DFT results

crystal, space group, case, functional, remark, result, expt.
CsCd₂BO₃Cl₂, "R32, no. 155", -, DFT (PBEsol), -, average high-frequency dielectric constant 2.582; n_∞ (orientational average) 1.607; linear birefringence (e-ray index minus o-ray index) -0.017, -
Cu₂GaBTe₄, "I4̄, no. 82", uniaxial [100] strain of -1%, DFT (PBEsol), doubtful, average high-frequency dielectric constant 13.24; n_∞ (orientational average) 3.639, -
ordered Mg₀.₅Zn₀.₅S, "I4̄2d, no. 122", -, EV93, -, average high-frequency dielectric constant 4.404; n_∞ (orientational average) 2.099; linear birefringence (e-ray index minus o-ray index) 0.015, -
Rb₂CsIrCl₆, "I4/m, no. 87", -, r2SCAN meta-GGA, -, average high-frequency dielectric constant 2.792; n_∞ (orientational average) 1.671; linear birefringence (e-ray index minus o-ray index) 0.011, -
Ba3Lu4O9, R32, +2% biaxial strain in the (0001) plane, r²SCAN+D3(BJ), -, average high-frequency dielectric constant 3.994; n_∞ (orientational average) 1.998; linear birefringence (e-ray index minus o-ray index) 0.028, -
CdZnSSe, P3m1, -, DFT (PBEsol), doubtful, average high-frequency dielectric constant 6.886; n_∞ (orientational average) 2.624, -
ordered Hg₀.₂Zn₀.₈S, "I4̄, no. 82", "(001) in-plane biaxial strain of +1.6%, no out-of-plane cell relaxation", DFT (PBEsol), doubtful, average high-frequency dielectric constant 6.824; n_∞ (orientational average) 2.612, -
Ac₂NSeI, "C2/m, no. 12", -, DFT (PBEsol), -, average high-frequency dielectric constant 6.428; n_∞ (orientational average) 2.535, -
LiSb₃O₄I₂, "Amm2, no. 38", -, r²SCAN+D4, -, average high-frequency dielectric constant 6.756; n_∞ (orientational average) 2.599, -
BaLa₂ZnO₅, "I4/mcm, no. 140", -, r²SCAN+D3(BJ)-ATM, -, average high-frequency dielectric constant 4.460; n_∞ (orientational average) 2.112; linear birefringence (e-ray index minus o-ray index) -0.029, -
ordered Ba₀.₅Sr₀.₅TiO₃, "Fm3̄m, no. 225", -, DFT (PBEsol), -, average high-frequency dielectric constant 6.519; n_∞ (orientational average) 2.553; linear birefringence (e-ray index minus o-ray index) 0.000, "Ba0.5Sr0.5TiO3 (alloy, Pm-3m): electronic permittivity 5.72 (298 K, square of refractive index, film deposited at 40% OMR, refractive index squared), refractive index 1.97 (film, at 800 nm)"
Lu2O3, C2/m, -, r²SCAN+D4, -, average high-frequency dielectric constant 4.155; n_∞ (orientational average) 2.038, "Lu2O3 (Ia-3): electronic permittivity 4, refractive index 1.9349 (single crystal, at 589.3 nm, small-prism refractometry)"
Cs₂MgPbSe₂S₂, "C2, no. 5", -, DFT (PBEsol), doubtful, average high-frequency dielectric constant 5.491; n_∞ (orientational average) 2.343, -
Na2Al2PoTe3, Fmm2, -, DFT (PBEsol), doubtful, average high-frequency dielectric constant 8.595; n_∞ (orientational average) 2.932, -
CaSnN₂, "I4̄2d, no. 122", -, SOGGA, doubtful, average high-frequency dielectric constant 6.521; n_∞ (orientational average) 2.554, -
Al₂SiTe, "I4̄2d, no. 122", -, DFT (PBEsol), doubtful, average high-frequency dielectric constant 11.29; n_∞ (orientational average) 3.360, -
CuAgB2S4, I-4, -, r²SCAN+D4, -, average high-frequency dielectric constant 7.492; n_∞ (orientational average) 2.737; linear birefringence (e-ray index minus o-ray index) -0.101, -
BaSrF4, P4/nmm, 2 + 2 superlattice, DFT (PBEsol), -, "average high-frequency dielectric constant 2.357; lattice thermal conductivity at 300 K, averaged over x, y and z 4.662 W/(m K); κ_L (⊥ c, 300 K) 4.984 W/(m K); lattice thermal conductivity parallel to c (300 K) 4.020 W/(m K); average lattice thermal conductivity of the isotopically pure crystal at 300 K 4.669 W/(m K); n_∞ (orientational average) 1.535", -
Zn2GeO4, I-42m, -, r²SCAN+D3(BJ)-ATM, -, average high-frequency dielectric constant 3.350; n_∞ (orientational average) 1.830; linear birefringence (e-ray index minus o-ray index) 0.014, "Zn2GeO4 (R-3): refractive index 1.802 (at 589 nm, greatest principal value)"
Ca₂MgO₃, "Immm, no. 71", -, r2SCAN meta-GGA, -, average high-frequency dielectric constant 3.440; n_∞ (orientational average) 1.855, -
Li₃PSe₄, "Pmn2₁, no. 31", -, r²SCAN+D3(BJ), -, average high-frequency dielectric constant 4.545; n_∞ (orientational average) 2.132, -
Na3Ca3P2Sb, P-62m, -, DFT (PBEsol), doubtful, average high-frequency dielectric constant 8.915; n_∞ (orientational average) 2.986, -
LaMoN₃, "Pmc2₁, no. 26", uniaxial [010] strain of -1.6%, DFT (PBEsol), doubtful, average high-frequency dielectric constant 15.37; n_∞ (orientational average) 3.920, -
CsCuClBr, "Cmcm, no. 63", -, DFT (PBEsol), -, average high-frequency dielectric constant 3.864; n_∞ (orientational average) 1.966, -
Sr₂GeO₄, "Ama2, no. 40", -, r²SCAN+D3(BJ), -, average high-frequency dielectric constant 3.171; n_∞ (orientational average) 1.781, -
CaPbSe2, P4/mmm, on the lattice of SrPbSe2, r2SCAN meta-GGA, doubtful, average high-frequency dielectric constant 9.944; n_∞ (orientational average) 3.154, -
K₃AuSeS, "R3c, no. 161", -, r²SCAN+D3(BJ)-ATM, -, average high-frequency dielectric constant 3.432; n_∞ (orientational average) 1.853; linear birefringence (e-ray index minus o-ray index) 0.342, -
NaScAs₂O₇, "C2, no. 5", -, r²SCAN+D3(BJ), -, average high-frequency dielectric constant 3.131; n_∞ (orientational average) 1.769, -
SbAs₃N₄O₄, "P1, no. 1", -, r2SCAN meta-GGA, -, average high-frequency dielectric constant 3.798; n_∞ (orientational average) 1.949, -
NaSr₂AcTe₂Se₂, "P2/m, no. 10", uniaxial [010] strain of +2%, DFT (PBEsol), doubtful, average high-frequency dielectric constant 6.109; n_∞ (orientational average) 2.472, -
trigonal AgC₂N₃, -, "[11̄00] axis strained by +3%, remaining dimensions unchanged", DFT (PBEsol), -, average high-frequency dielectric constant 3.905; n_∞ (orientational average) 1.976, -
Al₂SnS, "I4̄2d, no. 122", -, DFT (PBEsol), doubtful, average high-frequency dielectric constant 13.70; n_∞ (orientational average) 3.701, -